Compound; Space group; System; observed; Method; Remark; Highest-frequency Γ mode without LO–TO splitting [cm-1]
BaP2B2O7; R-3m; -; -; PET-OMAD-S (machine-learned potential); without LO-TO splitting; 1334
BeCd2ZnSe4; R3m; -; -; r²SCAN; without LO-TO splitting; 528
BiAlO3; R-3; -; -; GGA-PBEsol; without LO-TO splitting; 712
SnGeSi; P-3m1; +3.6% [11-20]/[1-100] shear strain; -; r²SCAN; without LO-TO splitting; 426
Ge3Ga3Sb3SeS2; P31m; under uniaxial strain of +1% in the [11-20] direction; -; r²SCAN+D3(BJ); without LO-TO splitting; 300
ordered In0.125Ga0.875Se0.75S0.25; P3m1; under uniaxial strain of +1% in the [11-20] direction; -; rVV10; without LO-TO splitting; 301
ZnSnAs2; R3m; -; -; GGA-PBEsol; without LO-TO splitting; 240
B19 TiPt; -; +3.38% [100]/[010] shear strain; -; MEAM (force field); without LO-TO splitting; 304
KGaPo2; I4/mcm; -; -; GGA-PBEsol; without LO-TO splitting; 195
SrO2; Immm; under uniaxial strain of +1% in the [100] direction; unstrained SrO2 (I4/mmm): highest zone-centre phonon 865 cm⁻¹ (powder, Raman); r²SCAN; without LO-TO splitting; 880
ordered Ga0.5Al0.5P0.75Sb0.25; C2; -; -; HSE06; without LO-TO splitting; 437
PbSi4C5; Imm2; -; -; PET-OMat-S (machine-learned potential); without LO-TO splitting; 912
NaMgBO3; P-1; -; -; GGA-PBEsol; without LO-TO splitting; 1279
Sc3Ir2Ga; P4/mmm; -; -; HISS; without LO-TO splitting; 342
Na2AgInSe2; P-6m2; -; -; LDA; without LO-TO splitting; 207
Cu2CdSnS2Se2; C2; +0.75% (001) biaxial strain; -; r²SCAN; without LO-TO splitting; 319
infinite-layer LaNiO2; -; -0.8% (001) biaxial strain; -; PET-OMat-S (machine-learned potential); without LO-TO splitting; 553
Au2MgSiS4; Pmn2_1; -; -; GGA-PBEsol; without LO-TO splitting; 514
CaGeTe2; R-3m; at p = 3 GPa; -; GGA-PBEsol; without LO-TO splitting; 212
PtNi3Si2; P4mm; -; -; GGA-PBEsol; without LO-TO splitting; 486
NaMg2AlS4; I-42m; -; -; r²SCAN; without LO-TO splitting; 440
Rh2Cu3Al3; P-62m; -; -; SevenNet-l3i5 (machine-learned potential); without LO-TO splitting; 376
ScTa3Zr2; P-62m; -; -; r²SCAN; without LO-TO splitting; 244
Sn3PbSi2; Imm2; biaxially strained by +3.6% in the (100) plane, cell otherwise fixed; -; r²SCAN; without LO-TO splitting; 302
Na2HfWO6; R-3; -; -; r²SCAN; without LO-TO splitting; 939
AgAuIn2; Amm2; -; -; GGA-PBEsol; without LO-TO splitting; 155
Ti2VSi2Ge; Cmmm; -; -; MACE-MPA-0 (machine-learned potential); without LO-TO splitting; 357
ZrAuAl; F-43m; -; -; rev-vdW-DF2; without LO-TO splitting; 254
GaAl4BAs6; Cm; -; -; r²SCAN; without LO-TO splitting; 582
ZrGe2N4; R3m; -; -; GGA-PBEsol; without LO-TO splitting; 854
Ag2AsS3; Imm2; -4.5% (100) biaxial strain; -; HSE06; "doubtful: it relaxed to a cell whose proportions differ from the given one's by over 8%; without LO-TO splitting"; 412
TaWS2Se2; P3m1; +1% (0001) biaxial strain; -; rVV10; without LO-TO splitting; 379